Computed values

With r2SCAN+rVV10, we obtain for BiAsTe3 (space group No. 11) a calculated density of 6.72 g/cm^3, a ΔE vs. competing phases of 56 meV/atom and a cohesion energy of 2.69 eV/atom.

Calculations on MgNi7Hf4O16 (space group No. 166) with HSE06 yield an atomic volume of 11.2 Å³ per atom.

Calculations on lanthanum titanium oxynitride (LaTiO2N) (space group No. 19) with HSE06+D3 yield a formation enthalpy of -2.95 eV/atom.

With r2SCAN, we obtain for Ti4N3 (space group Cmmm) a magnetic moment of 0.00 μ_B/atom.

Calculations on a (11-21)-oriented surface of Ti2AlB6 (space group No. 191) (slab: large) with BEEF-vdW, on RPBE's structures yield a BEEF-vdW chlorine adsorption energy E_ads of -1.67 eV, an OH adsorption energy (BEEF-vdW) of -1.38 eV and a ΔE_Cl* − ΔE_OH* (BEEF-vdW) of -0.28 eV.

Calculations on V2O5 (space group I4/m) with r2SCAN+D4 yield an atomic volume of 15.2 Å³ per atom. In experiments on V2O5 (Pmmn), the volume is 12.65 Å³/atom (diffraction).

With r2SCAN, we obtain for Er2ZrNi2 (space group No. 2) a bulk modulus B0 of 82 GPa.

Calculations on the (11-21) surface of La2CuGa3 (space group P6/mmm) with r2SCAN yield a surface energy σ of 1.11 J m⁻².

With HSE06, we obtain for KNa4CuP2 (space group No. 166) a theoretical band gap of 1.41 eV.

Calculations on a (010)-oriented surface of LiCuSnS3 (space group No. 9) (slab: large) with the study of adsorption in HSE06 (starting from r2SCAN's structures) yield an adsorption energy E_ads of H at the HSE06 level of 0.47 eV.

With strained cells' stresses (r2SCAN+D4), we obtain for Bi2OS2 (space group P4/nmm) (temperature: 300, carriers: electrons, doping: 19) a longitudinal elastic constant supplied to AMSET of 110 GPa.

Calculations on orthorhombic MnNiSi with r2SCAN yield a magnetic moment of 1.02 μ_B/atom. In experiments on it, the saturation moment per atom is 0.773 μB (300 K, at 20 kOe).

Calculations on Fe5Ga2Sb2 (space group No. 84) with r2SCAN yield an atomic volume of 15.9 Å³ per atom.

Calculations on Li2PtAl (space group No. 216) with r2SCAN yield an atomic volume of 13.6 Å³ per atom. As measured, it has a volume of 13.47 Å³/atom (diffraction).

With RPBE, we obtain for a (001)-oriented surface of Ta6Ga2Ge9As (space group No. 5) an E_ads(H) from RPBE of -0.12 eV and a hydrogen adsorption energy minus nitrogen adsorption energy calculated with the RPBE functional of 0.49 eV.

With r2SCAN+U, we obtain for palmierite-type barium orthovanadate a shear elastic modulus of 35 GPa and a Young's modulus of 92 GPa.

Calculations on a (301)-oriented surface of TaIr8 (space group No. 139) with r2SCAN yield a surface energy σ of 2.59 J m⁻².

Calculations on Nb3C2O2 (space group No. 166) with r2SCAN yield a calculated density of 6.78 g/cm^3, a ΔE vs. competing phases of 116 meV/atom, a cohesion energy of 7.19 eV/atom and a DOS(EF) of 0.47 per eV per atom.

With r2SCAN, we obtain for TiS (space group P-6m2) an atomic volume of 14.8 Å³ per atom. When TiS (R-3m) is measured, the volume is 14.86 Å³/atom (diffraction).

Calculations on Co2ZrAl (space group Fm-3m) with r2SCAN yield a bulk modulus B0 of 150 GPa.

Calculations on K12Cd5BeTe11 (space group No. 1) with r2SCAN+rVV10 yield a formation enthalpy of -0.95 eV/atom.

With HSE06, we obtain for Rh2O3(II)-type chromium(III) oxide a theoretical direct gap Eg^dir of 4.54 eV. When Cr2O3 (corundum, R-3c) is measured, the smallest direct gap is 3.2 eV (film, 300 K, UV-Vis-IR absorption).

With derived from HSE06+D3, and from the study of doping limits (r2SCAN+rVV10, against HSE06's band edges), we obtain for MgAl2Se2S2 (space group No. 166) a Fermi energy range ΔEF between the two doping limits of 1.56 eV.

With r2SCAN, we obtain for the neutral iridium vacancy (V_Ir) in Y3IrSn2 (space group No. 62) (at the Ir-rich extreme) a formation energy of 1.60 eV.

Calculations on MnCoAl2 (space group No. 166) with r2SCAN yield a formation enthalpy of -0.37 eV/atom.

With PBEsol, we obtain for Ca2IrTaO6 (space group No. 14) a magnetic moment of 0.00 μ_B/atom.

With r2SCAN+rVV10, we obtain for a (110)-oriented surface of ordered TlGa0.5Al0.5Te2 (space group No. 121) an ionization potential of 4.61 eV.

With HSE06, we obtain for Sr15Ti16SnO48 (space group Fmm2) (no spin) a formation enthalpy of -3.21 eV/atom.

Calculations on HgHfO3 (space group No. 167) with r2SCANh yield a formation enthalpy of -2.38 eV/atom.

With r2SCAN, we obtain for the (0001) surface of Al2Rh4O9 (space group P-3c1) a surface energy σ of 1.60 J m⁻².

With r2SCAN, we obtain for TlScO2 (space group No. 166) a calculated density of 8.01 g/cm^3, a ΔE vs. competing phases of 106 meV/atom and a cohesion energy of 5.50 eV/atom.

With OFR2, we obtain for nickel diphosphide (NiP2) (space group No. 58) a magnetic moment of 0.00 μ_B/atom.